- inverse Heusler Mn2CoGa (F-43m): PBEsol+DMFT largest local d moment surviving at long times in the paramagnet 2.586 μ_B, maximum short-time (τ = 0) d-shell moment 2.984 μ_B
- Zr6SiSb2 (P-62m): DFT (PBEsol) lowest zone-centre optic mode frequency (negative when imaginary) 94.29 cm-1
- ZnTe (P6422): DD-PBE0 computed widest DOS gap near the Fermi level E_F 0.992 eV, computed energy gap between occupied and unoccupied states 0.992 eV [experiment: ZnTe (sphalerite, F-43m): band gap 2.2 eV]
- Zr2Ta3C5 (I4/mmm), neutral Ta vacancy (V_{Ta}) (site 1 of 2), pure-element reservoirs, 50-atom supercell: BEEF-vdW (remark: doubtful: it includes the strain energy of another functional's geometry) formation enthalpy 4.68 eV
- BaAg2Ge2 (I4/mmm), Ga atom occupying a Ge lattice site (Ga_{Ge}), x_Ga = 25%: hybrid DFT (HSE06) D(E) averaged from about 0.4 eV below to about 0.4 eV above E_F 0.314 states/eV per atom
- Zr3Pd2In(110) slab (P4/mmm), 4.4 Å thick film: r2SCAN+rVV10 D(E) averaged from about 0.2 eV below to about 0.2 eV above E_F 1.339 states/eV per atom
- Ti3Nb2Al2C3 (R-3m): r2SCAN+SOC D(E) averaged from about 0.4 eV below to about 0.4 eV above E_F 0.335 states/eV per atom
- ordered Cd0.5Zn0.5S0.8Se0.2 (Cm), Bi atom occupying a Se lattice site (Bi_{Se}) (site 2 of 2), 1 out of 4: DD-r2SCANH (remark: doubtful) M_tot per cell 0.000 μ_B, largest atomic spin magnetic moment 0.000 μ_B
- NbSn2(100) slab (I4/mmm), 3.6 Å thick film: r2SCAN+SOC WF 4.35 eV
- W2C, (11-20)-oriented slab, approximately 10 Å thick, with Mo on the outermost W sites: DFT (PBEsol) D(E) averaged from about 0.2 eV below to about 0.2 eV above E_F 0.633 states/eV per atom
- BaGaAlSe4 (P4/nbm): PET-OMAD-S+D3(BJ) (machine-learned potential) polycrystalline shear modulus in the Voigt-Reuss-Hill approximation 17.31 GPa, modulus of elasticity (Hill average) 44.15 GPa, c11 54.53 GPa, c12 15.89 GPa, c13 19.56 GPa, c33 81.75 GPa
- Sn4PtS9Se (Cm): r2SCAN+D3(BJ) average layer spacing d_avg 5.888 Å
- Y4Sb3Bi (I4/mmm): MACE-MPA-0 (machine-learned potential) incompressibility 57 GPa
- C40 WSi2, Cu atom occupying a W lattice site (Cu_{W}), 1 out of 9: hybrid DFT (HSE06) substitutional energy 3.03 eV
- MgI2 (R-3m): DFT (LDA) computed electronic band gap 3.39 eV
- ZrIrGe (Pnma): SevenNet-0 (machine-learned potential) polycrystalline shear modulus in the Voigt-Reuss-Hill approximation 35.25 GPa, modulus of elasticity (Hill average) 99.02 GPa, ν (Hill average) 0.405, isotropic aggregate V_P 4.371 km/s, aggregate shear-wave velocity V_S 1.750 km/s, θ_D from the mean sound velocity 229.0 K [experiment: Debye temperature 374 K (polycrystal, calorimetric, T^3 term of low-temperature specific heat)]
- Sr3InAlSi2(010) slab (Imm2), 7.2 Å thick film: DFT (LDA) (remark: doubtful) D(E) averaged from about 0.2 eV below to about 0.2 eV above E_F 0.536 states/eV per atom
- YPt2Al (R-3m), (11-20) surface, 8.7 Å film: MS-PBEl (remark: doubtful: it includes the strain energy of another functional's geometry) specific surface energy 1.53 J m-2
- SnZrPtSTe4Se (Cm): DFT (PBEsol) ΔH_f -0.53 eV/atom
- CaAlSiN3(100) slab (P21), 14.7 Å thick film: DFT (r2SCAN) electron affinity χ 0.94 eV
- Mg5VO6 (C2/m): PBEsol+DMFT largest local d moment surviving at long times in the paramagnet 2.922 μ_B, maximum short-time (τ = 0) d-shell moment 2.993 μ_B
- L-Mg2NF(110) slab, 7.4 Å thick film: hybrid DFT (HSE06) specific surface energy 2.28 J m-2
- ordered GaAs0.25Sb0.75 (P-4m2), Si atom occupying a Ga lattice site (Si_{Ga}) (next to 2 As and 2 Sb), 1 out of 16: DFT (r2SCAN) a-axis lattice constant 4.278 Å, length of lattice vector c 11.95 Å, ⟨d_NN⟩ (dopant site, 4-fold coordination) 2.534 Å, change in cell volume per atom 0.292 %
- ScTiSnN (P63mc), neutral N vacancy, 32-atom cell, from the pure elements: DFT (PBEsol) formation enthalpy 4.72 eV
- Ru3Ge7 (Im-3m), neutral Ru vacancy (V_{Ru}), supercell of 40 atoms: hybrid DFT (HSE06) D(E) averaged from about 0.4 eV below to about 0.4 eV above E_F 0.247 states/eV per atom
- Sr2TeBr2 (R-3m), 2D sheet, layer count 1: rVV10 electron affinity χ 3.10 eV
- BaPdSi3(100) slab (I4mm), 6.6 Å thick film: r2SCAN+SOC specific surface energy 0.82 J m-2
- O1-NiO2, Br atom occupying an O lattice site (Br_{O}), x_Br = 16.7%: HSE06+D3(BJ) (remark: doubtful) computed widest DOS gap near the Fermi level E_F 0.712 eV
- La2Pt8P (Cm), neutral Pt vacancy (V_{Pt}) (site 1 of 5), pure-element reservoirs, 33-atom supercell: PET-OMat-S (machine-learned potential) formation enthalpy 1.34 eV
- AsOF (P21/c), P atom occupying an As lattice site (P_{As}), 1 out of 8: vdW-DF3-opt1 computed widest DOS gap near the Fermi level E_F 3.455 eV, computed energy gap between occupied and unoccupied states 3.455 eV
- IrAlF6 (R-3): DFT (r2SCAN) computed widest DOS gap near the Fermi level E_F 2.878 eV, computed energy gap between occupied and unoccupied states 2.878 eV
- CaY5Se6 (C2/m), (010) surface, 6.0 Å film: DFT (PBEsol) WF 2.88 eV